## ZrF4 (P21/c), (001) surface, 3.8 Å film
DFT-HSE06 results
calculated minimum direct band gap: 7.092 eV

## Si3Ge2Sn (I-4m2), (100) surface, 8.0 Å film, hydrogen-capped
MS-B86bl results
calculated minimum direct band gap: 1.019 eV

## germanium(II) selenide (R3̄m)
DFT-HSE06 results
calculated minimum direct band gap: 0.407 eV
lab value: GeSe (Pnma): smallest direct gap = 1.15 eV (single crystal, room-temperature absorption)

## RbHgBr₃ (C2/m)
HSE12s results
calculated minimum direct band gap: 3.543 eV

## barium aluminum sulfide, (100)-oriented slab, roughly 8 angstroms thick, using the ordered phase's crystallographic axes, outermost sulfur atoms replaced by selenium
TASK results
calculated minimum direct band gap: 5.120 eV

## tripotassium orthovanadate (100) (I4̄2m), 13.9 Å slab
DFT-HSE06 results
calculated minimum direct band gap: 4.242 eV

## Mo₂SSeTe₂ (C2/m)
rev-vdW-DF2 results
calculated minimum direct band gap: 0.991 eV

## InAl₂Sb₃ (100) (C2), 13.3 Å slab
DFT-HSE06 results
calculated minimum direct band gap: 1.323 eV